compound	space group	case	method	result	measured
Ba2CaSr3F6	C2/m	-	optPBE-vdW	electronic DOS in a window of about ±0.4 eV centered on the Fermi energy 0.446 states/eV per atom; BaSrF<sub>2</sub>–CaSrF<sub>2</sub> mixing energy (R-3m endmembers as reference) 4.329 meV atom⁻¹	-
CdZn<sub>2</sub>Se<sub>2</sub>Te	No. 156	-	PET-OMat-S+D3(BJ) (machine-learned potential)	incompressibility 50 GPa	-
TaTiSi<sub>2</sub>C<sub>4</sub>	No. 156	-	PET-OMAD-S (machine-learned potential)	frequency of the lowest Γ-point optical mode (negative values denote imaginary frequencies) 73.96 cm-1	-
PtNi2Ge4	R-3m	-	DFT (r2SCAN)	a-axis lattice constant 3.818 Å; lattice constant c 25.40 Å; ρ<sub>calc</sub> 9.371 g/cm³; average nearest-neighbor distance 2.444 Å	-
ordered BeHgS<sub>0.5</sub>Te<sub>1.5</sub>	No. 25	-	hybrid DFT (HSE06)	computed VBM–CBM gap 0.97 eV	-
NbZr2	P6/mmm	-	SevenNet-0 (machine-learned potential)	E<sub>f</sub> 0.21 eV atom⁻¹	-
Ti2ZnSn	I4/mmm	-	DFT (PBEsol)	electron-phonon resistivity at 300 K 19.7 μΩ-cm	-
CaZr<sub>2</sub>Ru<sub>2</sub>	No. 139	-	hybrid DFT (HSE06)	E<sub>f</sub> -0.27 eV atom⁻¹	-
ordered Sn<sub>1.5</sub>Si<sub>1.5</sub>Pb	No. 38	at 3 GPa	DFT (PBEsol)	cell volume per atom 28.4 A^3/atom	-
Cu<sub>3</sub>Ag	No. 139	-	PET-MAD-S 1.6 (machine-learned potential)	cell volume per atom 13.0 A^3/atom	-
C<sub>2</sub>CuN<sub>2</sub>S<sub>2</sub>	No. 14	-	DFT-LDA	computed VBM–CBM gap 0.00 eV	C2CuN2S2 (P-1): optical gap 1.3 eV (give or take 0.1, at an unstated temperature, by diffuse reflectance, on a powder)
Mg4SeTe3	Pmn21	-	SCAN+rVV10	E<sub>f</sub> -1.08 eV atom⁻¹	-